First-principles data

| Crystal | Space group | Case | expt. | Functional | Remark | Result |
|---|---|---|---|---|---|---|
| In5AgTe3 | P-62m, #189 | same cell size and shape as Na5AgTe3 | - | DFT-PBE | - | density of states within about 0.2 eV of the Fermi level 0.376 states/eV per atom |
| GaAlP2 | P-4m2, #115 | - | - | PBE+D3 | without LO-TO splitting | highest zone-center phonon frequency 437 cm-1 |
| PtCu4 | R-3m, #166 | +1.5% biaxial strain in (0001), no Poisson relaxation | - | DFT-r2SCAN | - | density of states within about 0.2 eV of the Fermi level 0.332 states/eV per atom; energy relative to the unstrained cell 7.148 meV/atom; mean in-plane stress, positive in tension 6.158 GPa |
| InGaAlP3 | P3m1, #156 | - | - | AM05 | - | calculated smallest direct gap 1.141 eV |
| WMo3S8 | Pmm2, #25 | at 3 GPa | - | PBE+D3(BJ) | - | longest distance from S to its first shell of neighbours 2.396 Å; change in volume -4.604 % |
| MnFePd | Cm, #8 | - | - | DFT-PBE | - | formation energy 0.1 eV/atom |
| BiVTe4 | P-6m2, #187 | - | - | r2SCAN+rVV10 | - | net magnetic moment 0.2 μB/atom |
| GeS2 (germanium(IV) sulfide) | P42/nmc, #137 | - | GeS2 (I-42d): volume 22.88 Å³/atom (diffraction) | DFT (LDA) | - | volume 21 Å³/atom |
| FeTe (iron monotelluride) | - | freestanding sheet | - | DFT-PBEsol | doubtful: the cells may be in different spin or electronic states, so their differences needn't come from the stated change | lowest optical phonon at the zone centre (negative if imaginary) 88.62 cm⁻¹ |
| Hf2PtZn | P4mm, #99 | same cell size and shape as Ti2PtZn | - | DFT-PBE | - | density of states within about 0.2 eV of the Fermi level 0.519 states/eV per atom; mean Fermi velocity 4.511 10⁵ m/s |
| W2SSe3 | P2/m, #10 | (001) biaxial strain, ε = +2% | - | optB88-vdW | - | energy relative to the unstrained cell 11.41 meV/atom; mean in-plane stress, positive in tension 4.278 GPa |
| CaSO4 (calcium sulphate) | F-43m, #216 | -1% [111] uniaxial strain | unstrained CaSO4 (anhydrite, Cmcm): density 2.97 g/cm³ (mineral specific gravity) | DFT-PBE | - | lattice constant a 8.520 Å; density 1.462 g/cm³; mean distance to the nearest neighbour 1.603 Å; shortest distance from O to its first shell of neighbours 1.482 Å; longest distance from O to its first shell of neighbours 1.483 Å; mean transverse strain 0.403 % |
| SrMgO2 | R-3m | at 4 GPa | - | PET-MAD-S 1.6 (machine-learned potential) | - | bulk modulus 126 GPa |
| PdSe (palladium monoselenide) | P42/m, #84 | +2% [100] uniaxial strain | - | MACE-MPA-0 (machine-learned potential) | - | energy relative to the unstrained cell 1.535 meV/atom; uniaxial stress, positive in tension 1.200 GPa |
| zinc-blende InP | F-43m | -1% biaxial strain in the (001) plane | - | SCAN | - | energy relative to the unstrained cell 1.875 meV/atom; mean in-plane stress, positive in tension -1.011 GPa |
| NaSbTe2 | R-3m, #166 | - | NaSbTe2 (cubic, Fm-3m): density 5.24 g/cm³ (X-ray density, metastable, quenched) | DFT-PBEsol | - | density 5.377 g/cm³; mean distance to the nearest neighbour 3.100 Å; lattice constant a 4.357 Å; lattice constant c 22.53 Å; shortest distance from Na to another atom 3.224 Å |
| As4S3Te3 | Immm, #71 | at 2 GPa | - | r2SCAN+rVV10 | - | calculated band gap 0.0 eV |
| ZrPtNi2Si4 | Pm | - | - | MACE-MPA-0 (machine-learned potential) | doubtful: it relaxed to a cell whose proportions differ from the given one's by over 8% | bulk modulus 144 GPa |
| willemite-II Si3N4 | I-43d | - | Si3N4 (γ, spinel, Fd-3m): band gap 5.05 eV | HSE06@PBE | - | calculated smallest direct gap 5.703 eV |
| GeSiO4 | Cmmm, #65 | (001) biaxial strain, ε = +1.6% | - | SevenNet-l3i5 (machine-learned potential) | - | energy relative to the unstrained cell 5.569 meV/atom; mean in-plane stress, positive in tension 6.127 GPa |
| Ru4HfZrSi4 | P4/mmm, #123 | - | - | DFT-PBEsol | - | volume 15 Å³/atom |
| rutile hafnium dioxide | - | - | - | PW91 | doubtful: it includes the strain energy of another functional's geometry | energy relative to the fluorite structure -50.61 meV/atom |
| omega-Zr | P6/mmm | - | Poisson's ratio 0.311 (ultrasonic velocities), longitudinal speed of sound 4.996 km/s (polycrystal, ultrasonic interferometry at about 7-11 GPa), transverse speed of sound 2.616 km/s (polycrystal, ultrasonic interferometry at about 7-11 GPa) | DFT-r2SCAN | - | elastic constant C13 46.45 GPa; elastic constant C33 210.2 GPa; elastic constant C44 41.51 GPa; Poisson's ratio (Hill average) 0.277; longitudinal speed of sound in a polycrystal 5.037 km/s; transverse speed of sound in a polycrystal 2.797 km/s |
| GaS (gallium monosulfide) | - | freestanding sheet, biaxially strained in plane by +1.2% | - | DFT-PBE | without LO-TO splitting | highest zone-center phonon frequency 349 cm-1 |